Calculated properties

ZnNiFe₂N (Cmmm, No. 65) was studied in r2SCAN, where its shear elastic modulus equals 80.4 GPa, its elastic modulus equals 210 GPa, its Poisson's ratio equals 0.31, its mass per unit volume equals 7.62 g/cm3, its inverse volume compressibility equals 181 GPa and its universal anisotropic index equals 0.30.
Within r2SCAN, AlSc₃O₆ (R3̄, No. 148) is found to have a shear elastic modulus of 95.3 GPa, an elastic modulus of 246 GPa, a Poisson's ratio of 0.29, a mass per unit volume of 3.90 g/cm3, an inverse volume compressibility of 193 GPa and a universal anisotropic index of 0.30.
Within r2SCAN, Ga₃AgLa₄ (P4/mmm, No. 123) is found to have a shear elastic modulus of 22.7 GPa, an elastic modulus of 59.8 GPa, a Poisson's ratio of 0.32, a mass per unit volume of 6.66 g/cm3, an inverse volume compressibility of 54.7 GPa and a universal anisotropic index of 0.68.
Within r2SCAN, Pd₄NiFe (C2/m, No. 12) is found to have a shear elastic modulus of 67.0 GPa, an elastic modulus of 179 GPa, a Poisson's ratio of 0.33, a mass per unit volume of 10.7 g/cm3, an inverse volume compressibility of 178 GPa and a universal anisotropic index of 0.87.
Ni₄CrZr (F4̄3m, No. 216) was studied in r2SCAN, where its shear elastic modulus equals 92.7 GPa, its elastic modulus equals 238 GPa, its Poisson's ratio equals 0.28, its mass per unit volume equals 8.15 g/cm3, its inverse volume compressibility equals 181 GPa and its universal anisotropic index equals 0.07.
Cu₂AgSbTe₄ (I4̄2m, No. 121) was studied in r2SCAN+rVV10, where its shear elastic modulus equals 17.8 GPa, its elastic modulus equals 47.9 GPa, its Poisson's ratio equals 0.35, its mass per unit volume equals 6.20 g/cm3, its inverse volume compressibility equals 53.0 GPa and its universal anisotropic index equals 0.86.
Mn₂O₃ (R3̄, No. 148) was studied in r2SCAN+U, where its shear elastic modulus equals 67.6 GPa, its elastic modulus equals 182 GPa, its Poisson's ratio equals 0.34, its mass per unit volume equals 5.23 g/cm3, its inverse volume compressibility equals 194 GPa and its universal anisotropic index equals 0.65. Measurements on Mn2O3 (Ia-3) find a bulk modulus of 169.1 GPa (powder, synchrotron X-ray diffraction in a diamond anvil cell). Measurements on Mn2O3 (bixbyite, Tl2O3 type, Ia-3) find a density of 5.032 g/cm³ (298 K, X-ray density).
Within r2SCAN, BaO₃ (Aea2, No. 41) is found to have a shear elastic modulus of 18.1 GPa, an elastic modulus of 48.7 GPa, a Poisson's ratio of 0.35, a mass per unit volume of 4.59 g/cm3, an inverse volume compressibility of 49.3 GPa and a universal anisotropic index of 0.87.